Simulation summary

With LDA, we obtain for SrCaBiBr [R3m] (remark: doubtful: it includes the strain energy of another functional's geometry) an energy of formation of -1.46 eV/atom. Calculations on Nb3In [P4/mmm] with LDA yield a density of states within about 0.4 eV of the Fermi level of 0.649 states/eV per atom. Calculations on ZnSiN2 [I-42d] with r2SCAN+D3(BJ) (remark: doubtful: it includes the strain energy of another functional's geometry) yield an energy of formation of -1.00 eV/atom. Calculations on SrZnSi3 [I4mm] with PET-OMAD-S (machine-learned potential) yield a volume of 18.8 Å³/atom. With r2SCAN+SOC, we obtain for ZrTiNb4Mo6 [C2/m] a volume of 16.8 Å³/atom. With PET-MAD-S 1.6 (machine-learned potential), we obtain for TiMo5CuAg [Pmm2] a bulk modulus of 193 GPa. With GLLB-SC, we obtain for Au2InAlS2Se2 [C2] (-3% biaxial strain in the (010) plane) a computed band gap of 2.87 eV. Calculations on CuGeAsTe [R3m] with SevenNet-0 (machine-learned potential) yield a bulk modulus of 53 GPa. Calculations on InRuIrSn [Imm2] with r2SCAN yield a density of states within about 0.4 eV of the Fermi level of 0.546 states/eV per atom and a highest zone-centre vibration of the computed cell of 199.3 cm⁻¹. With HSE06, we obtain for CaIrMnSi2 [I-4m2] (remark: without LO-TO splitting) a top optical phonon of 386 cm-1. With mBEEF, we obtain for SrGeAs2O8 [C2/m] a computed smallest direct gap of 3.720 eV. With LDA, we obtain for SnSi3O8 [C2/m] a computed smallest direct gap of 3.474 eV. Calculations on L12 Pt3Co with vdW-DF-cx yield a density of states within about 0.4 eV of the Fermi level of 1.393 states/eV per atom, a spin polarisation near the Fermi level of -43.92 % and a largest spin moment on one atom of 1.931 μB. As measured, it has an ordered moment of 1.64 μB (for Co, polarized neutron diffraction). Calculations on VTi3C2N2 [P4/mmm] with SevenNet-0 (machine-learned potential) yield an elastic constant C44 of 116.7 GPa, a Poisson's ratio (Hill average) of 0.289, a longitudinal speed of sound in a polycrystal of 9.629 km/s, a transverse speed of sound in a polycrystal of 5.243 km/s and an elastic Debye temperature of 819.3 K. Calculations on MnFe2Pb3 [Cmmm] with PBEsol yield a lowest optical phonon at the zone centre (negative if imaginary) of 58.38 cm⁻¹. Calculations on WV2C2 [R-3m] with LDA yield an energy of formation of -0.29 eV/atom. With HSE12, we obtain for MgMnPt2 [Pmmm] (at 3 GPa) a volume of 15.1 Å³/atom. With r2SCAN, we obtain for MgHf2Zr [P4mm] a volume of 22.6 Å³/atom. With r2SCAN+D3(BJ), we obtain for BaSb2O4 [R-3m] a mean electron mass of 1.44 m_e. With r2SCAN, we obtain for CaScS2 [P4/mmm] a density of states within about 0.2 eV of the Fermi level of 0.357 states/eV per atom, a mean Fermi velocity of 6.189 10⁵ m/s, a Drude plasma energy (mean over directions) of 4.460 eV, a Drude plasma energy (in the basal plane) of 4.515 eV, a Drude plasma energy (along c) of 4.347 eV and a resistivity times mean free path, ρλ (mean over directions) of 16.25 10⁻¹⁶ Ω m². Calculations on WTaS3Se [P3m1] with r2SCAN-L yield a density of states within about 0.2 eV of the Fermi level of 0.427 states/eV per atom. Calculations on Sc2Pd3Pt [R-3m] with r2SCAN yield a volume of 17.2 Å³/atom. With HISS, we obtain for NbNi2Si3 [P-4m2] a density of states within about 0.2 eV of the Fermi level of 0.292 states/eV per atom. Calculations on Zn2GeSiP4 [I-42m] (on the lattice of Zn2GeSiAs4) with HSE06 yield a computed smallest direct gap of 0.834 eV. With r2SCAN+SOC, we obtain for Mg2BeCd3Te6 [P3m1] an energy of formation of -0.65 eV/atom. With r2SCAN, we obtain for MgTaN2 [P4/mmm] a density of states within about 0.2 eV of the Fermi level of 0.174 states/eV per atom, a mean Fermi velocity of 9.637 10⁵ m/s, a Drude plasma energy (mean over directions) of 6.808 eV, a Drude plasma energy (in the basal plane) of 6.957 eV, a Drude plasma energy (along c) of 6.499 eV and a resistivity times mean free path, ρλ (mean over directions) of 11.06 10⁻¹⁶ Ω m². Calculations on Zr3Ru3Ir3AlIn2 [Imm2] with r2SCAN yield a density of states within about 0.4 eV of the Fermi level of 0.178 states/eV per atom, a highest zone-centre vibration of the computed cell of 297.4 cm⁻¹ and an energy of mixing from ZrRuIrAl and ZrRuIrIn in the F-43m structure of 2.219 meV/atom. Calculations on PdSn2 [Fm-3m] (-3% uniaxial strain along [001]) with MS0 yield a density of states within about 0.2 eV of the Fermi level of 0.345 states/eV per atom, a mean Fermi velocity of 9.846 10⁵ m/s and a uniaxial stress, positive in tension of -2.599 GPa. Calculations on PdAg [Pmmn] (on the lattice of AuAg) with r2SCAN yield a density of states within about 0.2 eV of the Fermi level of 0.557 states/eV per atom and a mean Fermi velocity of 4.017 10⁵ m/s. Calculations on GeSi2 [I41/amd] (+2.4% biaxial strain in the (001) plane, other dimensions held) with Tersoff (force field) yield an energy relative to the unstrained cell of 14.68 meV/atom and a mean in-plane stress, positive in tension of 4.470 GPa. With rSCAN, we obtain for CdHg3S4 [P-43m] a volume of 25.9 Å³/atom. With MACE-MPA-0 (machine-learned potential), we obtain for MgY2Rh2 [Immm] (at 3 GPa) (remark: without LO-TO splitting) a top optical phonon of 314 cm-1.